Compound & Space group & System & Functional & Remark & Result & observed \\
\hline
rock-salt vanadium monoxide & - & - & PBE & not the ground state; doubtful; without LO-TO splitting & highest Γ-point phonon frequency 285 1/cm & - \\
FeRu & #221 & - & PBE & - & formation enthalpy 0.18 eV atom⁻¹ & - \\
wurtzite indium(III) nitride & #186 & at 3 GPa & r2SCAN & - & polycrystalline shear modulus in the Voigt-Reuss-Hill approximation 55.55 GPa; modulus of elasticity (Hill average) 148.7 GPa; single-crystal elastic constant C11 235.6 GPa; single-crystal elastic constant C12 125.2 GPa; single-crystal elastic constant C13 105.6 GPa; single-crystal elastic constant C33 239.4 GPa & InN (P63mc): C11 225 GPa (film, grazing-incidence inelastic x-ray scattering), C13 108 GPa (film, grazing-incidence inelastic x-ray scattering), C33 265 GPa (film, grazing-incidence inelastic x-ray scattering); InN (P63mc) at ambient pressure: C12 104 GPa (298 K) \\
Li5PS4Cl2 & Amm2 & -0.5% biaxial strain in the (001) plane & PBE & - & harmonic mean of the directional hole effective masses 1.412 m_e; strain energy Es 0.187 meV/atom; average in-plane stress (tensile positive) -0.341 GPa & - \\
In₂GeSiO₇ & #8 & - & HSE06@PBE & - & calculated Eg 4.24 eV & - \\
RuZrBa₂O₆ & #123 & - & SevenNet-l3i5 (machine-learned potential) & - & incompressibility 153 GPa & - \\
Zr₅HfN₆ & #12 & - & MACE-MPA-0 (machine-learned potential) & - & polycrystalline shear modulus in the Voigt-Reuss-Hill approximation 128.3 GPa; modulus of elasticity (Hill average) 329.5 GPa & - \\
CoCr₂O₄ (cobalt chromite) & #216 & - & PBE & - & mean atomic volume 10.5 A^3/atom & CoCr2O4 (Fd-3m): volume 10.34 Å³/atom (diffraction) \\
LiF (lithium fluoride) & #216 & - & LDA & - & calculated Eg 8.00 eV & LiF (NaCl structure, Fm-3m): band gap 13.6 eV \\
In₂AsSb & #156 & uniaxial strain ∥ [0001]: -1.5% & PBE & - & mean atomic volume 32.4 A^3/atom & - \\
GeSiO4 & P21 & at 8 GPa & PBEsol & - & mean atomic volume 12.5 A^3/atom & - \\
LiSbS₃ & #161 & - & PBE & - & harmonic mean of the directional hole effective masses 0.820 m_e; polycrystalline shear modulus in the Voigt-Reuss-Hill approximation 25.02 GPa; modulus of elasticity (Hill average) 63.11 GPa; single-crystal elastic constant C11 75.36 GPa; single-crystal elastic constant C12 25.76 GPa & - \\